Calculated properties

[LDA] RbAgHfTe3 (P21/m), (010) surface, 8.3 Å film: valence band maximum below the vacuum level = 4.7 eV
[HSE06@PBE] 2H-silicon carbide(10-10) slab (P6_3mc), 16.1 Å thick hydrogen-passivated film: valence band maximum below the vacuum level = 5.5 eV
[HSE06] SiS2 (silicon disulfide) (Pa-3), (001) facet, thickness t = 5.7 Å (remark: doubtful: the cells may differ in a second way, such as a distortion that only some of them made, so their differences needn't come from the stated change): valence band maximum below the vacuum level = 6.8 eV
[PBEsol] Cd2AsPSe6, Se_Cd^0 center (site 2 of 2) in a sheet, 30-atom supercell (remark: doubtful): valence band maximum below the vacuum level = 5.6 eV
[revPBE] Sb4S3Te3 (C2/m), (010) surface, 8.1 Å film: valence band maximum below the vacuum level = 4.5 eV
[PBE] Zn2Ca2S3Se(11-20) slab (P3m1), thickness t = 6.3 Å: valence band maximum below the vacuum level = 5.2 eV
[PBEsol] Nb2AsP (Imm2), (010) surface, 3.4 Å film: valence band maximum below the vacuum level = 4.9 eV
[HSE06@PBE] Ge2SSe (P2_1/m), 2D sheet, 3-layer: valence band maximum below the vacuum level = 4.9 eV; vs expt.: Ge2SSe (alloy, Pnma): ionisation energy = 5.6 eV (XPS)
[HSE06@PBE] AlGaInP3(010) slab (Imm2), thickness t = 6.0 Å: valence band maximum below the vacuum level = 5.8 eV
[RPBE] BiSbSe3, 2D sheet, +1.5% in-plane biaxial strain (remark: doubtful): valence band maximum below the vacuum level = 5.7 eV
[r²SCAN] wurtzite InN (P63mc), (10-10) surface, 6.2 Å film: valence band maximum below the vacuum level = 5.3 eV
[PBEsol+D3(BJ)] ZnMgI4 (P2/m), 2D sheet, 2-layer: valence band maximum below the vacuum level = 6.2 eV
[r²SCAN] InGaSe2, neutral In-on-Ga antisite in a sheet, 48-atom cell (remark: doubtful): valence band maximum below the vacuum level = 5.5 eV
[LDA] Na3VO4 (sodium orthovanadate) (I-42m), (100) facet, thickness t = 5.0 Å: valence band maximum below the vacuum level = 4.6 eV
[r²SCAN] Ga2InAs3(100) slab (I-4m2), thickness t = 8.3 Å: valence band maximum below the vacuum level = 5.1 eV
[PBEsol] Mg2SSe(110) slab (P4/mmm), thickness t = 10.6 Å: valence band maximum below the vacuum level = 5.5 eV
[PBE] wurtzite germanium carbide(10-10) slab, 16.9 Å thick hydrogen-passivated film: valence band maximum below the vacuum level = 4.3 eV
[HSE06@PBE] Si3N4 (silicon nitride), (0001)-oriented film, thickness ~7 Å, P replacing the outermost N atoms: valence band maximum below the vacuum level = 6.7 eV
[rev-vdW-DF2] PbPTe3 (R-3), sheet, 1 layer: valence band maximum below the vacuum level = 5.3 eV
[HSEsol] GaScO3(001) slab (Pnma), thickness t = 10.0 Å: valence band maximum below the vacuum level = 7.5 eV
[PBE] ZnCdMgO3(11-20) slab (P3m1), thickness t = 7.8 Å: valence band maximum below the vacuum level = 5.8 eV
[PBE] ScTaO4 (scandium tantalate) (I-4m2), (100) facet, thickness t = 5.9 Å: valence band maximum below the vacuum level = 6.3 eV
[LAK] LiNbO3 (C2/c), (001) surface, 19.6 Å film: valence band maximum below the vacuum level = 6.6 eV
[PBE] LaLuO3 (P3m1), (11-20) surface, 7.5 Å film: valence band maximum below the vacuum level = 4.2 eV